Calculated properties

Within PET-OMAD-S (machine-learned potential), orthorhombic O5 Ta2 [Cmmm] (-2% equibiaxial strain in (100)) is found to have a total energy per atom referenced to zero strain of 16.95 meV atom⁻¹ and a ⟨σ∥⟩ (tension positive) of -9.892 GPa.

monoclinic Co4 O7 Sr1 [C2/c] was studied in PBE+U, where its cell parameter a equals 13.49 angstrom, its b lattice parameter equals 9.317 angstrom, its c equals 5.767 angstrom and its β angle of the conventional unit cell equals 106.5 degrees.

monoclinic Cd1 Pb5 Te6 [C2/m] was studied in PET-MAD-S 1.6 (machine-learned potential), where its polycrystalline shear modulus in the Voigt-Reuss-Hill approximation equals 17.85 GPa and its E_VRH equals 46.51 GPa.

Within DFT-PBE, tetragonal Sn1 Zn1 [I-4m2] (remark: without LO-TO splitting) is found to have a maximum zone-center phonon frequency (no LO-TO splitting) of 136 1/cm.

Within DFT-PBE, Mn2PtNi5 [Pmmm] is found to have a magnetization M of 1.15 μB/atom.

Within LDA (VWN), trigonal ordered AlTe0.25Se0.25S0.5 [P3m1] (at p = 1.5 GPa) is found to have a calculated lowest direct band-gap energy E_dir of 1.071 eV.

Within MACE-MPA-0+D3(BJ) (machine-learned potential), tetragonal La1 Nb1 O8 Si2 [I-4m2] is found to have a second-order elastic constant C44 of 50.81 GPa, a polycrystalline Poisson's ratio ν (Hill average) of 0.348, a longitudinal sound velocity vl (polycrystalline) of 7.291 km s⁻¹, a transverse elastic wave velocity in the polycrystal of 3.520 km s⁻¹ and a θD^el of 514.1 K.

InScO3 [P63/mmc] was studied in DFT-PBEsol, where its calculated lowest direct band-gap energy E_dir equals 2.304 eV.

rhombohedral Al1 N5 Y4 [R-3m] was studied in PET-MAD-S 1.6 (machine-learned potential), where its formation energy per atom equals -1.76 eV atom⁻¹.

anti-Ruddlesden-Popper Sr4Sb2O [I4/mmm] was studied in MACE-MPA-0 (machine-learned potential), where its formation energy per atom equals -1.62 eV atom⁻¹.

ZrSnCl6 [P-31m] (on the lattice of ZrTiCl6) was studied in rev-vdW-DF2, where its average nearest-neighbor distance equals 2.535 angstrom and its average distance from the Sn site to its 6 nearest neighbors equals 2.717 angstrom.

Within r2SCAN+rVV10, zinc-blende SiGe [F-43m] is found to have a formation energy per atom of 0.02 eV atom⁻¹.

Within MACE-MPA-0 (machine-learned potential), cubic La3 N1 Sc1 [Pm-3m] is found to have a V/N of 27.6 Å³ per atom.

Within PBEsol+D3, hexagonal B1 O4 Sb1 [P6422] is found to have an electron effective mass m* of 0.39 m0.

Within DFT-PBEsol, orthorhombic Co1 Ge1 Mg1 O4 [Imma] is found to have a cell parameter a of 5.870 angstrom, a b lattice parameter of 5.880 angstrom, a c of 8.334 angstrom, a volumetric mass density of 5.076 g cm⁻³, an average nearest-neighbor distance of 1.928 angstrom and a shortest O–neighbor distance in the first coordination shell of 1.863 angstrom.

Cr2AlNbSe6 [R3] (+0.75% biaxial strain in the (0001) plane) was studied in revPBE, where its magnetization M equals 0.40 μB/atom.

orthorhombic Ag1 Cu5 Sn2 [Pmm2] was studied in MACE-MPA-0 (machine-learned potential), where its formation energy per atom equals 0.03 eV atom⁻¹.

4H-Ge [P63/mmc] was studied in DFT-PBE, where its cell parameter a equals 4.073 angstrom, its c equals 13.35 angstrom, its volumetric mass density equals 5.031 g cm⁻³, its average nearest-neighbor distance equals 2.492 angstrom and its d_min(Ge–any atom) equals 2.488 angstrom. As measured, it has a = 3.99, c = 13.107 Å (4-layer polytype, powder X-ray diffraction refinement). As measured, Ge (fcc, Fd-3m) has a density of 5.32 g/cm³ (293 K).

orthorhombic Mo1 N2 V1 [Pmm2] was studied in DFT-r2SCAN, where its mean density of states in a window of roughly ±0.2 eV centred on EF equals 0.469 states/eV per atom and its ⟨vF⟩ equals 3.831 10⁵ m/s.

monoclinic Cd1 O3 Sn1 [C2/m] (ε_biax = -3.6% in the (001) plane, all other strains zero) was studied in DFT-PBE, where its calculated lowest direct band-gap energy E_dir equals 0.680 eV. In the lab, unstrained Cd1 O3 Sn1 (Pnma) shows an optical gap of 3.0 eV (at an unstated temperature).

MnZrO3 [R-3] (-1.6% uniaxial strain along [1-100]) was studied in PET-OMat-S (machine-learned potential), where its V/N equals 12.6 Å³ per atom.

Within PET-OMat-S (machine-learned potential), VSiC2 [Pm] is found to have a polycrystalline shear modulus in the Voigt-Reuss-Hill approximation of 72.60 GPa, an E_VRH of 193.5 GPa, a polycrystalline Poisson's ratio ν (Hill average) of 0.332, a longitudinal sound velocity vl (polycrystalline) of 8.671 km s⁻¹, a transverse elastic wave velocity in the polycrystal of 4.345 km s⁻¹ and a θD^el of 650.0 K.

Within DFT-PBE, tetragonal Co1 Fe2 Ni1 [P4/mmm] (+1% equibiaxial strain in (001)) is found to have a mean density of states in a window of roughly ±0.2 eV centred on EF of 1.188 states/eV per atom, a near-EF spin polarization of -73.18 %, a maximum local spin moment of 2.814 Bohr magnetons, a total energy per atom referenced to zero strain of 0.846 meV atom⁻¹ and a ⟨σ∥⟩ (tension positive) of 1.042 GPa.

Within DFT (LDA), orthorhombic As1 Ga1 P1 Tl1 [Pmm2] (remark: doubtful) is found to have a polycrystalline shear modulus in the Voigt-Reuss-Hill approximation of 34.21 GPa, an E_VRH of 87.47 GPa, a polycrystalline Poisson's ratio ν (Hill average) of 0.278, a longitudinal sound velocity vl (polycrystalline) of 4.140 km s⁻¹, a transverse elastic wave velocity in the polycrystal of 2.294 km s⁻¹ and a θD^el of 262.8 K.